First-principles data

DFT-PBEsol run on perovskite SrZrO3, (111) film at 0% biaxial strain, space group Pnma, pseudocubic axes a ≤ b ≤ c (remark: not checked against measurements) finished: unit-cell dimension a = 4.079 angstrom, lattice parameter b = 4.098 angstrom, c lattice parameter = 4.098 angstrom, cell volume divided by the number of formula units = 68.52 Å³, avg. ∠M–X–M (X = anion linking MX₆ octahedra) = 155.1 deg, greatest deviation of any interaxial angle from 90° = 0.3 deg
r2SCAN+rVV10 run on Ruddlesden–Popper (RP) compound Sr5Ti4O13, stress-free, space group Ccce, the ideal Ruddlesden-Popper cell's axes a ≤ b finished: unit-cell dimension a = 3.893 angstrom, lattice parameter b = 3.893 angstrom, c lattice parameter = 35.887 angstrom, cell volume divided by the number of formula units = 271.91 Å³
RPBE run on hexagonal tungsten monocarbide finished: unit cell dimension a = 2.934 angstrom, c lattice constant = 2.857 angstrom; vs expt.: a = 2.91, c = 2.84 Å (hexagonal)
DFT-PBEsol run on polar orthorhombic (Pca21) ZrO2 with Ce on 6.25% of the cation sites, (111) film at -1% biaxial strain, one quasi-random Zr30Ce2O64 cell (remark: not checked against measurements) finished: a-axis length = 5.246 angstrom, lattice constant b = 5.063 angstrom, c-axis lattice constant = 5.088 angstrom
DFT-PBEsol run on AlMgSi [Pnma, orthorhombic] finished: unit cell dimension a = 6.5401 angstrom, lattice parameter b = 4.0167 angstrom, c lattice constant = 8.0071 angstrom
DFT-PBEsol run on zinc- and hafnium-codoped wurtzite Al0.67Sc0.33N, with 4.17% and 4.17% of cation sites occupied, respectively, zero external stress, random alloy modelled by one Al28Sc16Hf2Zn2N48 SQS (remark: not checked against measurements) finished: a-axis length = 3.299 angstrom, c-axis lattice constant = 4.971 angstrom
r2SCAN+rVV10 run on AlN with 16.7% cation-site La doping in the layered-hexagonal (h-BN-type) phase, layers held planar, epitaxially strained to the (0001) plane of the wurtzite phase at -1% biaxial strain, single Al40La8N48 SQS (remark: not checked against measurements) finished: a-axis length = 3.213 angstrom, c-axis lattice constant = 5.333 angstrom
DFT-PBEsol run on Heusler InAg2Li finished: unit cell dimension a = 6.5059 angstrom; vs expt.: a = 6.57 Å (diffraction)
r2SCAN+rVV10 run on rutile-based superlattice of TiO2 and SnO2 layered parallel to the (001) plane, 7 and 1 cation planes in turn, stress-free, space group Pmna, the ideal rutile cell's axes a ≤ b (remark: not checked against measurements) finished: unit-cell dimension a = 4.608 angstrom, lattice parameter b = 4.608 angstrom, c lattice parameter = 2.984 angstrom, cell volume divided by the number of formula units = 31.69 Å³, greatest deviation of any interaxial angle from 90° = 0.2 deg
DFT (LDA) run on Al0.67Sc0.33N with 8.33% cation-site Ga doping in the layered-hexagonal (h-BN-type) phase, layers held planar, epitaxially strained to the (0001) plane of the wurtzite phase at +1% biaxial strain, single Al28Sc16Ga4N48 SQS (remark: not checked against measurements) finished: a-axis length = 3.280 angstrom, c-axis lattice constant = 4.406 angstrom
r2SCAN+rVV10 run on wurtzite-phase Ga0.75Sc0.25N in which 4.17% vacancies on the cation sublattice are compensated by 4.17% vacancies on the nitrogen sublattice, zero external stress, random alloy modelled by one Ga34Sc12N46 SQS finished: a-axis length = 3.241 angstrom, c-axis lattice constant = 5.216 angstrom
DFT (r2SCAN) run on GaN:Sc (layered hexagonal, planarity enforced, 50% of cation sites, adjacent (0001) planes filled sequentially), Ga24Sc24N48 supercell, zero stress finished: a-axis length = 3.587 angstrom, c-axis lattice constant = 4.370 angstrom
r2SCAN+rVV10 run on polar orthorhombic HfO2 (space group Pca2_1) with 6.25% of the cations replaced by Ta and 3.12% of the anions replaced by N, zero external stress, random alloy modelled by one Hf30Ta2O62N2 SQS (remark: not checked against measurements) finished: a-axis length = 5.229 angstrom, lattice constant b = 5.008 angstrom, c-axis lattice constant = 5.042 angstrom
DFT (r2SCAN) run on random wurtzite Ga0.833Al0.167N alloy finished: cell parameter a = 3.170 angstrom, lattice constant c = 5.154 Å, average Al-N bond length, d_avg = 1.896 angstrom, average Ga-N bond length, d_avg = 1.947 angstrom
DFT (r2SCAN) run on Sn2Cu2La [P4/nmm, tetragonal] finished: unit cell dimension a = 4.505 angstrom, c lattice constant = 10.579 angstrom; vs expt.: a = 4.464, c = 10.509 Å (diffraction)
DFT (LDA) run on cubic zinc-blende Al0.67Sc0.33N with 33.3% of the cations substituted by Ga, zero external stress, random alloy modelled by one Sc16Al16Ga16N48 SQS finished: a-axis length = 4.533 angstrom
DFT-PBEsol run on Mg/Ti co-doped zinc-blende AlN (25% Mg and 25% Ti, as fractions of cation sites), zero external stress, random alloy modelled by one Al24Mg12Ti12N48 SQS (remark: not checked against measurements) finished: a-axis length = 4.505 angstrom
DFT-PBEsol run on ZnO with 16.7% cation-site Cd doping in the layered-hexagonal (h-BN-type) phase, layers held planar, zero external stress, random alloy modelled by one Zn40Cd8O48 SQS (remark: not checked against measurements) finished: a-axis length = 3.475 angstrom, c-axis lattice constant = 4.558 angstrom
DFT (r2SCAN) run on (Be, O)-codoped zb-GaN (Be on 8.33% of cation sites, O on 8.33% of anion sites), zero external stress, random alloy modelled by one Ga44Be4N44O4 SQS (remark: not checked against measurements) finished: a-axis length = 4.458 angstrom
DFT-PBEsol run on In-doped rocksalt Ga0.75Sc0.25N with 12.5% of the cation sites substituted, zero external stress, random alloy modelled by one Ga30Sc12In6N48 SQS (remark: not checked against measurements) finished: a-axis length = 4.352 angstrom
DFT-PBEsol run on Ga-doped, O-deficient anatase TiO2 (2 Ga_Ti + 1 V_O in 16 f.u.), minimum-energy configuration among those examined, no residual stress, sp. gr. P2/m, anatase parent-cell axes (a ≤ b) (remark: not checked against measurements) finished: unit-cell dimension a = 3.729 angstrom, lattice parameter b = 3.811 angstrom, c lattice parameter = 9.733 angstrom, cell volume divided by the number of formula units = 34.58 Å³, greatest deviation of any interaxial angle from 90° = 0.6 deg
r2SCAN+rVV10 run on zinc blende AlN with Er on 50% of the cation sites, stress-free, one quasi-random Al24Er24N48 cell (remark: not checked against measurements) finished: a-axis length = 4.770 angstrom
DFT (r2SCAN) run on Gd-doped rocksalt AlN with 16.7% of the cation sites substituted, zero external stress, random alloy modelled by one Al40Gd8N48 SQS (remark: not checked against measurements) finished: a-axis length = 4.286 angstrom
hybrid DFT (HSE06) run on w-AlN with 18.8% Zr and 6.25% compensating vacancies on the cation sublattice, zero external stress, random alloy modelled by one Al36Zr9N48 SQS (remark: not checked against measurements) finished: a-axis length = 3.224 angstrom, c-axis lattice constant = 4.953 angstrom
DFT-PBEsol run on elemental rhodium finished: unit cell dimension a = 3.780 angstrom; vs expt.: a = 3.796 Å (fcc, 293 K)
r2SCAN+rVV10 run on rock salt GaN with Er on 50% of the cation sites, stress-free, one quasi-random Ga24Er24N48 cell (remark: not checked against measurements) finished: a-axis length = 4.628 angstrom
r2SCAN+rVV10 run on SrTiO3 with the perovskite structure, (110) film at +2% biaxial strain, space group Cc, pseudocubic axes a ≤ b (remark: not checked against measurements) finished: unit-cell dimension a = 3.916 angstrom, lattice parameter b = 3.916 angstrom, c lattice parameter = 3.975 angstrom, cell volume divided by the number of formula units = 60.92 Å³, avg. ∠M–X–M (X = anion linking MX₆ octahedra) = 171.2 deg, greatest deviation of any interaxial angle from 90° = 1.8 deg
r2SCAN+rVV10 run on B-doped rocksalt GaN with 2.08% of the cation sites substituted, zero external stress, random alloy modelled by one Ga47BN48 SQS (remark: not checked against measurements) finished: a-axis length = 4.214 angstrom
RPBE run on IrNb [Pmma, orthorhombic] (remark: the lattice has imaginary phonons at 295 K in one or more functionals) finished: unit cell dimension a = 13.8766 angstrom, lattice parameter b = 2.8834 angstrom, c lattice constant = 4.8897 angstrom
DFT (r2SCAN) run on ditantalum carbide [P-3m1, trigonal] finished: unit cell dimension a = 3.110 angstrom, c lattice constant = 4.942 angstrom, formation energy per atom (against diamond) = -0.7 eV/atom
DFT-PBEsol run on wurtzite AlN with Ti on 8.33% of the cation sites and C on 8.33% of the anion sites, stress-free, one quasi-random Al44Ti4C4N44 cell (remark: not checked against measurements) finished: a-axis length = 3.146 angstrom, c-axis lattice constant = 4.979 angstrom
DFT-PBEsol run on polar orthorhombic (Pca21) HfO2 with Al on 3.12% of the cation sites and Nb on 3.12% of the cation sites, stress-free, one quasi-random Hf30AlNbO64 cell (remark: not checked against measurements) finished: a-axis length = 5.227 angstrom, lattice constant b = 5.001 angstrom, c-axis lattice constant = 5.031 angstrom